We ran HSE06 on NbSe2 [P63/mmc] (on the lattice of CuSe2) and found that its density of states within about 0.2 eV of the Fermi level is 0.737 states/eV per atom.

When Cu2 Hf1 Zn1 [P4/mmm, no. 123] (constrained to the HfIr₂Zn lattice) is calculated with r2SCAN, the mean distance to the nearest neighbour is 2.727 Å and the mean distance from the Cu site to its 12 nearest neighbours is 2.804 Å.

When Ba2 Cd1 O3 [Immm, no. 71] is calculated with PBEsol (remark: without LO-TO splitting), the top optical phonon is 371 cm-1.

When C1 Mo1 N1 Ti1 [P4mm, no. 99] is calculated with PBEsol (remark: without LO-TO splitting), the top optical phonon is 691 cm-1.

We ran PET-OMat-S (machine-learned potential) on ordered Ga₀.₂₅Al₀.₇₅N [C2/m, no. 12] (under biaxial strain of -2% in the (001) plane) and found that its mean lattice thermal conductivity at 300 K is 22.27 W/(m K) and its mean lattice thermal conductivity at 300 K with a single isotope of each element is 22.42 W/(m K).

When Ca1 Se4 Zn3 [R3m, no. 160] is calculated with HSE06, the energy of formation is -1.07 eV/atom.

When Hf₃N₄ (hafnium(IV) nitride) [Fd3̄m, no. 227] is calculated with SevenNet-0 (machine-learned potential), the energy of formation is -1.72 eV/atom.

Experimentally, PbZrO3 (Pbam) has a volume of 14.27 Å³/atom (100 K, diffraction). We ran r2SCAN on PbZrO₃ (PZO) [P2₁/m, no. 11] and found that its volume is 14.0 Å³/atom.

When As2 Ba1 Ca1 Zn1 [Cmc2₁, no. 36] is calculated with AK13, the theoretical smallest direct gap is 1.510 eV.

When Pt1 Sc1 Sn1 [P6₃mc, no. 186] is calculated with r2SCAN, the lattice constant a is 4.488 Å, the lattice constant c is 6.933 Å, the density is 9.853 g/cm³ and the mean distance to the nearest neighbour is 2.738 Å.

When ordered TaTiGe₀.₅Si₀.₅ [P4mm, no. 99] is calculated with PET-OMAD-S (machine-learned potential) (remark: without LO-TO splitting), the top optical phonon is 394 cm-1.

When La4NiPt3Si4 [C2] (at 1 GPa) is calculated with MACE-MPA-0 (machine-learned potential), the lowest optical phonon at the zone centre (negative if imaginary) is 59.13 cm⁻¹.

When ordered SrZn₂Al₀.₅In₀.₅Si [C2, no. 5] is calculated with r²SCAN+SOC, the volume is 20.4 Å³/atom.

When ordered Ba₀.₅Sr₀.₅PdGe₃ [Amm2, no. 38] is calculated with r2SCAN, the density of states within about 0.4 eV of the Fermi level is 0.332 states/eV per atom, the shear modulus (Hill average) is 36.87 GPa, the Young's modulus (Hill average) is 95.45 GPa, the highest zone-centre vibration of the computed cell is 215.9 cm⁻¹, the energy of mixing from BaPdGe3 and SrPdGe3 in the I4mm structure is 2.209 meV/atom and the Poisson's ratio (Hill average) is 0.294.

We ran HSEsol on B4 P3 Sb1 [Amm2, no. 38] and found that its theoretical smallest direct gap is 1.169 eV.

We ran HSE12s on Ba2 Bi2 Cd1 [Cmc2₁, no. 36] and found that its theoretical smallest direct gap is 0.456 eV and its hole mass (harmonic mean over directions) is 0.165 m_e.

When SrCaO2 [I41/amd] (-3% uniaxial strain along [110]) is calculated with PBEsol (remark: without LO-TO splitting), the top optical phonon is 358 cm-1.

When RbNa2H2F [I4/mmm] is calculated with r2SCAN, the energy of formation is -1.07 eV/atom.

We ran r²SCAN+SOC on Ca3 Cd1 [Pm3̄m, no. 221] and found that its theoretical band gap is 0.00 eV.

We ran r2SCAN on La1 Si2 Zn2 [P4/mmm, no. 123] (constrained to the Mg₂LaSi₂ lattice) (remark: doubtful) and found that its resistivity times mean free path, ρλ (along c) is 23.08 10⁻¹⁶ Ω m².

When Hf4InB2P [P-6m2] is calculated with MACE-MPA-0 (machine-learned potential), the elastic constant C44 is 85.15 GPa, the Poisson's ratio (Hill average) is 0.262, the longitudinal speed of sound in a polycrystal is 4.587 km/s, the transverse speed of sound in a polycrystal is 2.606 km/s and the elastic Debye temperature is 331.2 K.

We ran HSE06 on Al1 B4 N4 P1 [R3m, no. 160] (+1.2% [112̄0]/[11̄00] shear strain) and found that its energy relative to the unstrained cell is 0.710 meV/atom and its shear stress is 2.410 GPa.

When Br5 Cl1 In1 Sr2 Tl1 [P1, no. 1] is calculated with DD-RSH-CAM, the theoretical band gap is 5.54 eV.

We ran PBEsol+DMFT on L21 MnCo₂Ge ((001) in-plane biaxial strain of -4.5%, no out-of-plane cell relaxation) and found that its largest lasting moment of a d shell in the paramagnet is 3.178 μB and its largest instantaneous moment of a d shell is 3.399 μB.